First-principles data

rVV10 predicts that C24H16F4I2N2 (space group P-1) (-1.2% uniaxial strain along [010]) has a volume per atom of 11.1 A^3/atom. Measurements on unstrained C24H16F4I2N2 (P-1) find a volume of 11.66 Å³/atom (173 K, diffraction).
PBEsol predicts that CsTmS$_2$ (space group R$\bar{3}$m) (+2% (0001) biaxial strain) has a volume per atom of 28.4 A^3/atom.
SCAN+rVV10 gives C$_3$H$_8$ClNO$_4$ (space group P2$_1$/c) a volume per atom of 8.6 A^3/atom. Measurements on it find a volume of 9.71 Å³/atom (293 K, diffraction).
PBEsol gives Pd$_8$CuAuIn$_6$ (space group I4/mmm) (uniaxial [100] strain of -1.5%) a volume per atom of 16.4 A^3/atom.